PBE+D3(BJ) predicts that a two-dimensional crystal of PbHfNP in R3m (2 layers) has a theoretical Eg of 0.00 eV.

HSE06 predicts that a (100)-oriented surface of CdHg4S5 (cadmium mercury sulfide) in Imm2 (6.2 Å film) has a theoretical Eg of 1.89 eV.

HSE06@PBE gives the zinc-blende gallium nitride(110) surface (11.1 Å film) a theoretical Eg of 2.79 eV. Experiment gives bulk GaN (cubic, F-43m) a band gap of 3.3 eV.

PBE0@PBE gives In2Ga2P3As in Amm2 a theoretical Eg of 1.83 eV.

vdW-DF-cx gives InS in R3m a theoretical Eg of 0.65 eV. When InS (orthorhombic, Pnnm) is measured, the band gap is 2.07 eV (4.2 K).

HSE06@PBE predicts that Sn2SeS3 in R-3m (remark: doubtful: the cells may differ in a second way, such as a distortion that only some of them made, so their differences needn't come from the stated change) has a theoretical Eg of 1.47 eV.

PBEsol gives the Ti2OS2(11-20) surface in P-6m2 (10.0 Å film) a theoretical Eg of 0.00 eV.

r2SCAN predicts that Ta3Nb4VN8 (tantalum niobium vanadium nitride) in Cm has a theoretical Eg of 0.00 eV.

MS2 predicts that MnZrO3 (manganese zirconium oxide) in R3c (remark: not the ground state) has a theoretical Eg of 2.04 eV.

PBEsol predicts that CdZnS2 (cadmium zinc sulfide) in R3m has a theoretical Eg of 1.27 eV.

PBE gives a (010)-oriented surface of Ga3AlN4 (gallium aluminum nitride) in Cm (7.9 Å film) a theoretical Eg of 2.09 eV. Measurements on Ga3AlN4 (alloy, P63mc) find a band gap of 3.95 eV (film, 106 nm, 300 K, spectroscopic ellipsometry).

PBE gives Cs2MnH3F3 in Fmm2 a theoretical Eg of 1.66 eV.